| crystal | space group | case | method | remark | result | measured |
|---|---|---|---|---|---|---|
| CdHgS2 | R3m | (11-20)-oriented surface, 6.3 Å thin film | HSE06 | - | computed electronic band gap 2.17 eV | - |
| CaPdBr6 | R-3 | Pt substituting for Pd, 1 in 4 | PBE | - | lattice parameter a 6.710 Å; c-axis lattice parameter 18.55 Å; mean distance between the dopant and its 6 nearest neighbours 2.511 Å; relative variation of the volume per atom 0.217 % | - |
| LiNiO6I | P312 | - | PBE | doubtful | hole eff. mass (directional harmonic avg.) 3.120 mₑ | - |
| Si2GeN4 | P21/m | (010)-oriented surface, 7.5 Å thin film | PBEsol | - | valence band maximum below the vacuum level 6.00 eV | - |
| Ti2SeS | Imm2 | (100)-oriented surface, 5.0 Å thin film | r2SCAN | - | electronic density of states near the Fermi level (within about 0.2 eV) 0.780 states/eV per atom | - |
| Ge2SiC | Pmn21 | (100)-oriented surface, 9.3 Å thin film | LDA | - | workfunction 4.53 eV | - |
| InGaAl2Sb4 | Cm | Te_{Sb} center (next to 3 Al and 1 In), 25% Te doping | rev-vdW-DF2 | - | computed HOMO-LUMO gap 0.000 eV | - |
| body-centered cubic Sr | - | - | PET-OMAD-S (machine-learned potential) | - | mean atomic volume 51.1 Å³ per atom | Sr (Fm-3m): volume = 56.32 Å³/atom (diffraction) |
| rock-salt PbSe | Fm-3m | (110)-oriented surface, 8.7 Å thin film | PBEsol | - | avg. NN distance r_NN 2.854 Å; vertical distance between the film's topmost and bottommost nuclei 6.367 Å; separation of the closest pair of atoms 2.849 Å | - |
| TiSSe | - | neutral Se vacancy in a sheet, 36-atom cell | r2SCAN | - | net magnetic moment of the simulation cell (spin only) 1.839 Bohr magnetons; maximum local spin moment 0.195 Bohr magnetons | - |
| SnSiO4 | I41/amd | - | PBEsol | - | density 5.451 g cm⁻³; avg. NN distance r_NN 1.713 Å; lattice parameter a 6.495 Å; c-axis lattice parameter 6.088 Å; average distance from Sn to its 8 nearest neighbors 2.181 Å | - |
| Co | Fm-3m | (111)-oriented surface, 10.0 Å thin film | r2SCAN | doubtful | workfunction 5.22 eV | Co (fcc, Fm-3m): work function = 5 eV |
| YAlN2 | P3m1 | (11-20) surface, 5.2 Å film | PBEsol | - | avg. NN distance r_NN 1.972 Å; vertical distance between the film's topmost and bottommost nuclei 3.898 Å; separation of the closest pair of atoms 1.806 Å | - |
| chalcopyrite MgSnP2 | - | Mg_{Sn}^{0} center, 32-site supercell | PBE | - | average nearest-neighbor outward relaxation at the defect site 0.014 Å; maximum host-atom displacement Δr_max 0.080 Å | - |
| Ga6P5As | C2 | - | HSE06@PBE | - | computed electronic band gap 2.14 eV | - |
| TiTaSi4 | F222 | (110)-oriented surface, 4.1 Å thin film | r²SCAN+rVV10 | - | workfunction 3.87 eV | - |
| Ge5SiN8 | Pm | Ga substituting for Ge (site 1 of 5), 1 in 10 | PBE | doubtful: the moment doesn't fit the electron count, so bands are partly filled on this k-mesh | net magnetic moment of the simulation cell (spin only) 0.702 Bohr magnetons; maximum local spin moment 0.174 Bohr magnetons | - |
| beta-Ge3N4 | P63/m | - | PBEsol | - | lattice parameter a 8.050 Å; c-axis lattice parameter 3.082 Å | a = 8.038, c = 3.074 Å (powder) |
| In3P2As | P3m1 | (11-20)-oriented surface, 8.5 Å thin film | PBE+D3(BJ) | - | electron affinity 3.70 eV | - |
| NiAs-type CrSb | - | (10-10)-oriented surface, 3.4 Å thin film | WC | - | electronic density of states near the Fermi level (within about 0.2 eV) 0.971 states/eV per atom; near-E_F spin polarization 19.85 %; maximum local spin moment 3.547 Bohr magnetons | - |
| CoP | - | (100)-cut slab, around 8 angstroms thick, outermost phosphorus swapped out for boron | WC | - | workfunction 4.93 eV | - |
| AgAl | R-3m | (10-11)-oriented surface, 7.7 Å thin film | LDA | doubtful | electronic density of states near the Fermi level (within about 0.2 eV) 0.362 states/eV per atom | - |
| WSSe | - | I_{Se} center in a sheet, on 1 of 12 sublattice sites | PBEsol | - | computed largest energy gap near the Fermi level 1.443 eV; computed HOMO-LUMO gap 0.000 eV | - |
| Cd2SiGeAs4 | I-4 | - | PBEsol | - | G_H 30.82 GPa; VRH-averaged elastic modulus E 79.79 GPa; largest normal-mode wavenumber at the simulation cell's Brillouin-zone center 373.0 cm-1; formation energy referenced to the I-42d phases of CdSiAs2 and CdGeAs2 0.089 meV per atom; ν (Hill average) 0.294; isotropic aggregate V_P 4.454 km s⁻¹ | - |
| TiSiO4 | Cmmm | (010) surface, 12.7 Å film | PBEsol | - | computed electronic band gap 1.06 eV | - |
| Ag2PdO2 | Immm | (100)-oriented surface, 9.2 Å thin film | r2SCAN | - | workfunction 4.86 eV | - |
| TiTaAlC | P63mc | Ta_{Ti}^{0} center, 32-atom cell, μ_i = μ_i(pure element) | PET-MAD-S 1.6 (machine-learned potential) | - | energy of formation 0.47 eV | - |
| SnBiSbSe4 | R3m | Se_{Bi}^{0} center, 28-atom cell, μ_i = μ_i(pure element) | PBE | doubtful: it includes the strain energy of another functional's geometry | energy of formation 1.46 eV | - |
| MgHgSeTe | R3m | (11-20)-oriented surface, 6.7 Å thin film | PBEsol | - | valence band maximum below the vacuum level 5.39 eV | - |
| MgGa2GeN4 | I-4 | V_{Ge}^{0} center, 40-atom cell, μ_i = μ_i(pure element) | PBE | doubtful: it includes the strain energy of another functional's geometry | energy of formation 8.49 eV | - |
| Li6TeO6 | R-3 | (10-11)-oriented surface, 10.0 Å thin film | PBE | - | E_surf 0.47 J/m² | - |
| FeSb2 | Pnnm | (010)-oriented surface, 12.9 Å thin film | r2SCAN | doubtful: it includes the strain energy of another functional's geometry | E_surf 1.11 J/m² | - |